DFT results

TiMoN<sub>2</sub> (P3m1), vanadium substituting for Mo (site 2 of 2), 1 out of 8 / MACE-MPA-0 (machine-learned potential) / substitution energy: -0.84 eV
(100)-oriented Sr<sub>2</sub>Pt<sub>2</sub>Cd surface (Immm), film thickness 6.8 Å / PBEsol / density of states within about 0.2 eV of the Fermi energy: 0.363 states/eV per atom
PdSb2 (Pa-3) / PBEsol / volume per atom: 22.5 Å3/atom; vs experimental value: volume 22.45 Å³/atom (diffraction)
ordered In<sub>0.5</sub>Ga<sub>0.5</sub>S<sub>0.5</sub>Se<sub>0.5</sub>, 2D slab / LDA / theoretical VBM–CBM gap: 1.99 eV
Sr3AsBr3 (Pm-3m) / LAK / E<sub>form</sub>: -2.17 eV per atom
ordered Cd<sub>0.5</sub>Hg<sub>0.5</sub>Br<sub>2</sub> (P-4m2), Li substituting for Cd (Li<sub>Cd</sub>), +2% biaxial strain in the (001) plane, 1/4 doping / PBE (remark: doubtful) / net spin magnetic moment per cell: 0.000 μB / maximum local spin moment: 0.000 μB
fluorite-type CoSi2 (Fm-3m), (111) surface, 18.4 Å film / SevenNet-0 (machine-learned potential) / surface energy σ: 0.86 J/m2
zinc-blende InSb (F-43m), (110) surface, 13.8 Å film / PBEsol / ionization potential: 4.53 eV; vs experimental value: ionisation energy 4.84 eV (single crystal, (110) face, 1x1 surface)
(001)-oriented Cd<sub>2</sub>P<sub>3</sub>I surface (C2/c), film thickness 14.7 Å / r2SCAN (remark: doubtful: a missing or small moment may come from starting with too little spin, or none) / vacuum work function: 5.03 eV
YTh3 (Pm-3m), (111) surface, 5.7 Å film / PBEsol (remark: doubtful) / density of states within about 0.2 eV of the Fermi energy: 1.480 states/eV per atom
AlNbO<sub>4</sub> (Pnc2) / PBEsol / Hill-averaged shear modulus G<sub>H</sub>: 80.34 GPa / isotropic Young's modulus in the Voigt–Reuss–Hill (VRH) scheme: 212.6 GPa / orientationally averaged effective hole mass (harmonic average): 1.944 m_e
Li<sub>3</sub>As (P6/mmm), neutral Li vacancy (V<sub>Li</sub>) (2-fold site), supercell of 32 atoms, under arsenic-rich conditions / PBE+D3(BJ) (remark: doubtful: it includes the strain energy of another functional's geometry) / E<sub>form</sub>: 1.47 eV
(0001)-oriented Li<sub>3</sub>Ag surface (P6<sub>3</sub>/mmc), film thickness 11.6 Å / PW91 / density of states within about 0.2 eV of the Fermi energy: 0.500 states/eV per atom
KCu<sub>4</sub>S<sub>3</sub> (P4/mmm), neutral Cu vacancy (V<sub>Cu</sub>), 32-site supercell, all Δμ = 0 relative to the elemental phases / WC (remark: doubtful: it includes the strain energy of another functional's geometry) / E<sub>form</sub>: 0.46 eV
MoFeAl (I4mm), (100) surface, 5.7 Å film / MACE-MPA-0 (machine-learned potential) / surface energy σ: 2.46 J/m2
zinc-blende CdS (F-43m), (110) surface, 4.2 Å film / rSCAN / CBM depth below vacuum: 3.90 eV; vs experimental value: CdS (P63mc): electron affinity 4.5 eV (n-type)
MgO (Fm-3m) / rigid-ion Morse (force field) / Hill-averaged shear modulus G<sub>H</sub>: 101.0 GPa / isotropic Young's modulus in the Voigt–Reuss–Hill (VRH) scheme: 252.5 GPa / single-crystal elastic constant C11: 295.4 GPa / single-crystal elastic constant C12: 105.1 GPa / single-crystal elastic constant C44: 105.1 GPa / ν<sub>VRH</sub>: 0.250; vs experimental value: shear modulus 130.8 GPa, Young's modulus 294.7 GPa (ceramic, 298 K, sample density 3.506 g/cm3), C11 294 GPa (periclase, single crystal, 298 K, adiabatic), C12 95.1 GPa (periclase, single crystal, 298 K), C44 154.6 GPa (rock-salt, single crystal, 293 K), Poisson's ratio 0.185 (rock salt, 300 K, Hill average of single-crystal constants, ultrasonic pulse)
KNaAg4S3 (Cm) / PET-OMAD-S (machine-learned potential) / Hill-averaged shear modulus G<sub>H</sub>: 12.42 GPa / isotropic Young's modulus in the Voigt–Reuss–Hill (VRH) scheme: 33.49 GPa / max. Γ phonon freq. (computed cell): 287.4 cm-1 / alloy formation enthalpy from the C2/m parent compounds K<sub>2</sub>Ag<sub>4</sub>S<sub>3</sub> and Na<sub>2</sub>Ag<sub>4</sub>S<sub>3</sub>: 8.489 meV atom⁻¹ / ν<sub>VRH</sub>: 0.348 / polycrystalline longitudinal sound velocity: 3.205 km/s
TiAlGa<sub>2</sub>O<sub>6</sub> (R3) / r2SCAN (remark: doubtful) / density of states within about 0.4 eV of the Fermi energy: 0.271 states/eV per atom / spin polarization around the Fermi energy: 99.43 %
In2GaP2As (Imm2), (010) surface, 8.2 Å film / revPBE / ionization potential: 4.93 eV
(0001)-oriented Mg<sub>3</sub>Au surface (P6<sub>3</sub>/mmc), film thickness 8.6 Å / LDA+SOC (remark: doubtful: it includes the strain energy of another functional's geometry) / surface energy σ: 0.99 J/m2
ordered PtGe<sub>0.5</sub>Si<sub>0.5</sub> (Pmc2<sub>1</sub>) / PET-MAD-S 1.6 (machine-learned potential) / volume per atom: 15.8 Å3/atom
(110)-oriented FeCoNi surface (I4mm), film thickness 5.2 Å / PBEsol / net magnetization: 1.74 Bohr magnetons per atom
delta-Pd<sub>2</sub>Al<sub>3</sub> / LDA / density of states within about 0.4 eV of the Fermi energy: 0.242 states/eV per atom